When Fe4NiPt3 (P4/mmm) is calculated with SOGGA, the net magnetization is 1.61 μB/atom. When neutral O at an interstitial site (O(i)) in CuIrLa2Mg4 (Amm2) (24-atom cell, from the pure elements) is calculated with SevenNet-l3i5 (machine-learned potential), the formation energy E_f is -4.60 eV. When Ge2SSn2Te3 (Pm) is calculated with r2SCAN+rVV10, the volume is 28.4 Å³/atom. When a neutral C-site vacancy (v(C)) in CSV2 (R-3m) (28-atom cell) is calculated with DFT-PBEsol, the electronic density of states near the Fermi level (within about 0.4 eV) is 0.727 states/eV per atom. When a Li-for-Ag substitution (Li(Ag)) in AgCa4Mg (P4/mmm) (1 in 4) is calculated with rev-vdW-DF2, the electronic density of states near the Fermi level (within about 0.4 eV) is 0.885 states/eV per atom. We ran hybrid DFT (HSE06) on F3Sn(001) (Fm-3m) (8.7 Å film) and found that its surface energy per unit area is 0.08 J/m^2. We ran DFT (r2SCAN) on HgS2Te3Zn4(11-20) (R3m) (6.2 Å film) and found that its surface energy per unit area is 0.21 J/m^2. We ran mBEEF on Hf6NO (P-31c) (remark: doubtful: it includes the strain energy of another functional's geometry) and found that its E_form is -1.21 eV per atom. We ran MACE-MPA-0 (machine-learned potential) on a neutral Ru-site vacancy (V(Ru)) (next to 6 Ru and 8 Ti) in Ru3ScTi2 (P4/mmm) (54-atom cell, from the pure elements) and found that its formation energy E_f is 2.79 eV. We ran MACE-MPA-0 (machine-learned potential) on CoNiPd (P3m1) and found that its bulk modulus B is 182 GPa. When AuCuGa2La(110) (P4/nmm) (8.7 Å film) is calculated with DFT (r2SCAN), the surface energy per unit area is 1.13 J/m^2. When AlGa3S4F4 (P3m1) is calculated with rVV10, the volume is 19.6 Å³/atom. When the (100) surface of Hf2Zr2VN5 (C2/m) (13.7 Å film) is calculated with hybrid DFT (HSE06) (remark: doubtful), the work function φ is 4.05 eV. We ran DFT (r2SCAN) on AlNi3U2(10-10) (P63/mmc) (8.9 Å film) (remark: doubtful) and found that its work function φ is 3.20 eV. We ran hybrid DFT (HSE06) on an Al-for-Sc substitution (Al(Sc)) in AgScSe4Zr (Imma) (1 in 4) and found that its a-axis length is 7.902 Å, its b-axis lattice constant is 7.930 Å, its c lattice constant is 11.19 Å, its average bond length at the dopant site (6 nearest neighbors) is 2.583 Å and its atomic volume change ΔΩ/Ω0 is -1.327 %. When Bi substituting for Ge in SrSnGeO5 (C2/c) (1 in 4) is calculated with sX-LDA, the computed HOMO-LUMO gap is 1.179 eV, the net spin magnetic moment per cell is 1 Bohr magnetons and the largest atomic spin magnetic moment is 0.292 Bohr magnetons. When Mn3RhSe8 (P-3m1) is calculated with r2SCAN+rVV10, the volumetric mass density is 6.099 g/cm3, the mean nearest-neighbour distance is 2.480 Å, the a-axis length is 7.174 Å, the c lattice constant is 5.495 Å and the average distance d_avg from Mn to the 6 nearest atoms is 2.480 Å. We ran DFT (r2SCAN) on neutral antisite Ti on the Nb sublattice (Ti(Nb)) in C2NbTi (P4/mmm) (32-atom cell) and found that its mean outward NN displacement Δr around the defect is -0.019 Å and its maximum host-atom displacement is 0.022 Å. When AsAuTe(001) (C2/m) (19.7 Å film) is calculated with DFT-PBEsol, the work function φ is 4.65 eV. When In3Ni(100) (P42/mnm) (16.9 Å film) is calculated with GAM, the work function φ is 4.06 eV. We ran DFT (r2SCAN) on C15 TaV2 (Fd-3m) and found that its E_form is -0.12 eV per atom. When monoclinic Ba2O4Ti is calculated with GAM (remark: doubtful: it includes the strain energy of another functional's geometry), the E_form is -2.69 eV per atom. Measurements on Ba2O4Ti (P21/c) find a formation enthalpy of -2243 kJ/mol. When the (010) surface of Pb5S2SeTe2 (Imm2) (9.3 Å film) is calculated with DFT-PBEsol, the ionization potential is 4.47 eV. We ran DFT (r2SCAN) on Nb4NiPt (P4mm) and found that its shear sound speed (polycrystalline) is 2.319 km/s and its Debye characteristic temperature from elastic data is 306.4 K. We ran DFT-PBEsol on a Pd-for-Cd substitution (Pd(Cd)) in chalcopyrite As2CdSi (1 in 10) and found that its substitutional energy is 0.56 eV. When Sc substituting for Rh in PdRhSe3 (R-3) (1 in 6) is calculated with WC, the electronic density of states near the Fermi level (within about 0.4 eV) is 0.573 states/eV per atom. We ran r2SCAN+rVV10 on the (010) surface of FeCo5Al6 (Cmmm) (6.0 Å film) and found that its work function φ is 4.83 eV. When CNaNpO5(100) (Pmn21) (4.9 Å film) is calculated with HSEsol, the conduction band minimum below the vacuum level is 2.00 eV. When Ge5N8Zr (I-4) is calculated with DFT-PBEsol, the volume is 12.0 Å³/atom. When bixbyite O3Y2 is calculated with evGW@r2SCAN, the computed maximum gap around the Fermi energy is 6.043 eV and the computed HOMO-LUMO gap is 6.043 eV. In experiments on O3Y2 (Ia-3), the band gap is 5.6 eV (cubic). We ran hybrid DFT (HSE06) on a neutral Al-site vacancy (V(Al)) (site 2 of 5) in AlTi (P3m1) (40-atom cell) and found that its electronic density of states near the Fermi level (within about 0.4 eV) is 0.621 states/eV per atom. When AsO6SbSr(11-20) (P312) (10.2 Å film) is calculated with hybrid DFT (HSE06), the computed band gap Eg is 4.28 eV.